First-principles data

## tetragonal Cd1 Sn1 Te4 Tl2 in I-42m, uniaxial strain ε = +0.75% along [110]
PBE results
V/N: 35 Å^3/atom
lab value: unstrained Cd1 Sn1 Te4 Tl2 (I-42m): volume = 32.02 Å³/atom (175 K, diffraction)

## hexagonal Mo1 S2 Se2 W1 in P-6m2, uniaxial strain ε = -1% along [1-100]
LDA results
V/N: 18 Å^3/atom

## InGa3Al2P6 in Cm, +1.6% biaxial strain in the (100) plane
PBE results
V/N: 22 Å^3/atom

## Lu2AgTl in Fm-3m, at 6 GPa
optB88-vdW results
V/N: 22 Å^3/atom

## cubic O6 Sr2 Ti1 Zr1 in Fm-3m, +2% (111) biaxial strain
PET-OMat-S+D3(BJ) (machine-learned potential) results
V/N: 13 Å^3/atom

## monoclinic ordered CdS$_{0.5}$Se$_{0.5}$ in Cm, Cm ordering, 44% unlike pairs
PBE results
V/N: 28 Å^3/atom

## monoclinic Cl2 La2 P2 Sr1 in Cc, +1% (001) biaxial strain
PBE results
V/N: 28 Å^3/atom

## Na4SiGeO6 in Cm, at 9 GPa
PBE results
V/N: 12 Å^3/atom

## monoclinic C1 N1 Nb1 Ta1 in Cm, uniaxial strain ε = -2.4% along [100]
optB88-vdW results
V/N: 11 Å^3/atom

## zinc-blende GaN in F-43m
rSCAN results
V/N: 12 Å^3/atom
lab value: GaN (P63mc): volume = 11.52 Å³/atom (diffraction)

## cubic Cu4 Li1 Y1 in F-43m, uniaxial strain ε = -2.25% along [110]
MACE-MPA-0 (machine-learned potential) results
V/N: 15 Å^3/atom

## cobalt blue (CoAl$_2$O$_4$), uniaxial strain ε = -2.4% along [110]
PET-OMat-S (machine-learned potential) results
V/N: 10 Å^3/atom

## orthorhombic Co1 Cs1 N1 O4 in Pna2$_1$
PBE+U results
V/N: 15 Å^3/atom

## trigonal ordered Mg$_{0.5}$Zn$_{0.5}$O in P3m1, -1% (0001) biaxial strain
PBEsol results
V/N: 12 Å^3/atom

## Cu2CdTiSe4 in I-42m
r2SCAN results
V/N: 23 Å^3/atom

## orthorhombic MgGeN$_2$ in Pna2$_1$, +2% (001) biaxial strain
PBEsol results
V/N: 12 Å^3/atom

## monoclinic C3 Nb2 Ta3 Ti1 in Cm, +2% (001) biaxial strain
PET-OMat-S (machine-learned potential) results
V/N: 14 Å^3/atom

## BaAl2NbO6 in R32
MACE-MPA-0 (machine-learned potential) results
V/N: 11 Å^3/atom

## cubic Sc1 Te1 in Fm-3m
LDA+SOC results
V/N: 24 Å^3/atom
lab value: Sc1 Te1 (P63/mmc): volume = 24.71 Å³/atom (293 K, diffraction)

## orthorhombic Cu1 Li2 Ni1 O4 in Imma
SevenNet-0 (machine-learned potential) results
V/N: 9 Å^3/atom

## trigonal C7 Ge3 Sn2 in P3m1
SevenNet-0 (machine-learned potential) results
remark: doubtful: it relaxed to a cell whose proportions differ from the given one's by over 8%
V/N: 13 Å^3/atom

## rhombohedral Cs1 H6 K1 O6 Sn1 in R3, +1% (0001) biaxial strain
r2SCAN results
V/N: 12 Å^3/atom

## cubic C1 Pb1 Sc3 in Pm-3m
PBEsol results
V/N: 18 Å^3/atom

## La2NiSiSe6 in P4/mmm
PBEsol results
V/N: 22 Å^3/atom